Calculated properties

## MgSn2HgTe4 in P2/m
PET-OMat-S (machine-learned potential) results
ΔEf: -0.35 eV atom⁻¹

## tetragonal MoWS6 in P4cc
rVV10 results
ΔEf: -0.46 eV atom⁻¹

## Li3PTe4 in P-43m
DFT (PBEsol) results
elastic stiffness c44: 1.60 GPa
VRH Poisson's ratio: 0.323
polycrystalline longitudinal sound velocity: 1.817 km s⁻¹
aggregate shear-wave velocity VS: 0.930 km s⁻¹
ΘD (elastic): 92.09 K

## tetragonal Au2In3Sb in P-4m2
DFT (PBEsol) results
atomic volume: 24.0 Å3/atom

## chalcopyrite CuTlSe2
SevenNet-0 (machine-learned potential) results
atomic volume: 26.6 Å3/atom
measured: volume = 24.81 Å³/atom (diffraction)

## HfPdNi2Ge2 in P4mm, +2% biaxial strain in the (001) plane
DFT (r2SCAN) results
ab-plane electron-phonon resistivity at 300 K: 57.64 μΩ cm
phonon resistivity ρph parallel to c at T = 300 K: 96.38 μΩ cm
electron-phonon coupling strength λ: 0.960
electron mean free path at 300 K: 1.895 nm

## YZnNiSn2 in I-4m2
WC results
N(E) within ~0.2 eV of EF: 0.247 states/eV per atom

## Cs2HfCl4Br2 in C2/m, +2% biaxial strain in the (100) plane
hybrid DFT (HSE06) results
calculated electronic band gap: 4.96 eV

## Sc2InAlN4 in R-3m
rMS-RPBEl results
calculated minimum direct band gap: 2.377 eV

## tetragonal Sc3Cu2Zn in P4/mmm
DFT (PBEsol) results
min. optical phonon freq. at Γ (imag. as negative): 103.6 1/cm

## TiZrC in P3m1
DFT (r2SCAN) results
ΔEf: -0.69 eV atom⁻¹

## hydrophilite (CaCl2)
DFT (PBEsol) results
Hill-averaged shear modulus GH: 12.27 GPa
modulus of elasticity (Hill average): 30.62 GPa
VRH Poisson's ratio: 0.248
polycrystalline longitudinal sound velocity: 4.037 km s⁻¹
aggregate shear-wave velocity VS: 2.338 km s⁻¹

## tetragonal Pb2HfO4 in P42/mbc, same cell size and shape as Sn2HfO4
DFT (r2SCAN) results
mean nearest-neighbor separation: 2.114 Å
mean distance between the lead site and the 3 closest atoms: 2.231 Å

## tetragonal Cu2CoGeSe4 in I-42m, same cell size and shape as Cu2CoSnSe4
hybrid DFT (HSE06) results
magnetic moment: 0.00 Bohr magnetons per atom

## MnP-type PdSi, (100)-plane biaxial strain: -3.6%, cell clamped out of plane
hybrid DFT (HSE06) results
N(E) within ~0.2 eV of EF: 0.202 states/eV per atom
strain energy: 52.27 meV atom⁻¹
average of the two in-plane principal stresses (tension taken as positive): -17.46 GPa

## triclinic Lu3CuO6 in P-1
N12 results
min. optical phonon freq. at Γ (imag. as negative): 87.02 1/cm